When CoZn (#191) ((0001)-layered antiferromagnetic order) is calculated with PBE, the total magnetic moment per atom is 0.00 μB/atom.
When Co2NiAl (#187) is calculated with PBE, the E_f is -0.06 eV/atom.
We ran PBE on Sc2Cr3Co9As7 (#174) and found that its lattice constant a is 9.457 angstrom and its c-axis lattice parameter is 3.666 angstrom.
We ran r²SCAN on marcasite-type RuSb2 ((001) in-plane biaxial strain of +2%) and found that its atomic volume is 22.1 Å3/atom. Experimentally, unstrained RuSb2 (Pnnm) has a volume of 21.05 Å³/atom (diffraction).
We ran r2SCAN+D3(BJ) on VW3S8 (#25) (P = 8 GPa) and found that its average DOS within approximately ±0.4 eV of the Fermi level is 0.210 states/eV per atom.
When IrCuAl3 (P3m1) is calculated with PET-OMat-S (machine-learned potential), the VRH shear modulus G is 73.71 GPa, the isotropic Young's modulus in the Voigt–Reuss–Hill (VRH) scheme is 186.4 GPa, the elastic stiffness constant C11 is 225.6 GPa, the elastic stiffness constant C12 is 93.37 GPa, the elastic stiffness constant C13 is 66.55 GPa and the elastic stiffness constant C33 is 284.7 GPa.
We ran r²SCAN on AlNbO4 (#115) (remark: doubtful) and found that its directionally averaged hole effective mass (harmonic mean) is 1.070 m₀.
When ScTaInC (#187) (P-6m2 chemical order, 0% hetero-pairs) is calculated with RPBE (remark: doubtful: it includes the strain energy of another functional's geometry), the total energy with respect to the P-6m2 configuration with 33% unlike-atom pairs is 82.45 meV atom⁻¹.
When tetragonal PbTiO3 (P4mm) (-1.6% biaxial strain in the (001) plane) is calculated with PBEsol, the strain energy is 1.559 meV atom⁻¹ and the average in-plane stress (σxx + σyy)/2 (tensile > 0) is -1.427 GPa.
We ran PBE on Y2PdNi2 (#127) and found that its total magnetic moment per atom is 0.00 μB/atom.
We ran LDA on FeCoPt (#12) and found that its total magnetic moment per atom is 1.54 μB/atom.
When cubic BaTiO3 (Pm-3m) (+2% uniaxial strain along [001]) is calculated with revPBE, the electron effective mass is 0.59 m₀. Experimentally, unstrained BaTiO3 (phase not stated) has an electron mass of 10 m_e (smallest effective mass, slightly oxygen-deficient).